Computed values

PBEsol gives trigonal B3N2As (P3m1, #156) a lowest optical phonon at the zone centre (negative if imaginary) of 176.4 cm⁻¹.
SevenNet-l3i5 (machine-learned potential) predicts that wurtzite CdTe ((11-20) biaxial strain, ε = +3%) has a lowest optical phonon at the zone centre (negative if imaginary) of 28.39 cm⁻¹.
MACE-MPA-0 (machine-learned potential) predicts that tetragonal Mg2LaNbO6 (I4/m, #87) has a formation energy of -2.49 eV per atom.
SCAN predicts that cubic W3Ag (Pm-3m, #221) has a volume of 15.5 Å³ per atom.
r2SCAN predicts that trigonal MgHg5S2Te4 (P3m1, #156) (at 6 GPa) (remark: without LO-TO splitting) has a highest zone-center phonon frequency of 402 cm⁻¹.
HSE06+D3 gives rhombohedral CaAgSeCl (R-3m, #166) a lattice constant a of 4.273 Å, a lattice constant c of 37.57 Å, a density of 4.401 g/cm³ and a mean distance to the nearest neighbour of 2.749 Å.
r2SCAN predicts that monoclinic TaAlSeCl4 (C2, #5) (cell parameters taken from TaGaSeCl4) has a lowest optical phonon at the zone centre (negative if imaginary) of -73.43 cm⁻¹.
rev-vdW-DF2 gives rhombohedral ordered Ga0.75Al0.25P0.5As0.5 (R3m, #160) (remark: doubtful: it includes the strain energy of another functional's geometry) a formation energy of -0.40 eV per atom.
r2SCAN predicts that hexagonal WCu3 (P63/mmc, #194) (cell parameters taken from WIr3) has a resistivity at 300 K of 81.3 μΩ cm.
HISS predicts that CuAu-ordered CuInS2 (P-4m2) has a volume of 21.2 Å³ per atom. When CuInS2 (I-42d) is measured, the volume is 21.22 Å³/atom (diffraction).
PBEsol gives tetragonal K2TeCl4 (I4/mmm, #139) (remark: without LO-TO splitting) a highest zone-center phonon frequency of 259 cm⁻¹.
PBEsol gives rhombohedral MoAu3 (R-3m, #166) (cell parameters taken from MoPd3) a lowest optical phonon at the zone centre (negative if imaginary) of 62.52 cm⁻¹.